crystal & space group & case & expt. & theory & calculated band gap [eV] \\
\hline
SrHF3 & Pnma & - & - & HSE06 & 9.75 \\
wurtz-stannite Li$_2$CdSnS$_4$ & - & - & band gap = 3.26 eV (powder, diffuse reflectance) & r2SCAN+rVV10 & 2.44 \\
SrCuSF & P4/nmm, no. 129 & - & band gap = 3.1 eV & HSE06 & 2.81 \\
MgAl2O4 spinel & Fd-3m & start: r²SCAN & - & GW (G0W0@r2SCAN) & 8.80 \\
Cd$_4$MnTe$_5$ & I$\bar{4}$, no. 82 & - & Cd0.8Mn0.2Te (alloy, F-43m): band gap = 1.9 eV (0 K, band-edge photoluminescence) & r²SCAN & 1.48 \\
CaNi6Si4 & P-6m2 & - & - & r²SCAN & 0.00 \\
Mn$_3$FeGe$_2$ & Ibam, no. 72 & - & - & r2SCAN+rVV10 & 0.00 \\
Ba$_3$Hf$_2$O$_7$ & I4/mmm, no. 139 & - & - & G0W0 with spin-orbit coupling & 5.67 \\